First-principles data

We ran HSE06@PBE on GaAl$_{3}$N$_{4}$ [No. 8] and found that its computed E$_{gap}$ is 4.85 eV. In experiments on Al0.75Ga0.25N (alloy, wurtzite, P63mc), the band gap is 5.25 eV (film, 300 K, deep-UV photoluminescence).